Calculated properties

With DFT (PBE), we obtain for a (10-10)-oriented Bi2Pt surface in P31m, #157 (film thickness 11.6 Å) an E_surf of 0.63 J/m2.

With DFT (PBE), we obtain for a sheet of alpha-GeSe in Pnma, #62 (1-layer) a valence band maximum below the vacuum level of 4.47 eV. Experiment gives GeSe (orthorhombic layered, Pnma) an ionisation energy of 5.48 eV (XPS).

With PBE+D3, we obtain for the (11-20) surface of Cd2Zn3S3Te2 in R3m (4.1 Å film) (remark: doubtful: it includes the strain energy of another functional's geometry) an E_surf of 0.32 J/m2.

With PBE+D3(BJ), we obtain for a sheet of 2H-PbI2 in P-3m1, #164 (2-layer slab) a valence band maximum below the vacuum level of 6.26 eV.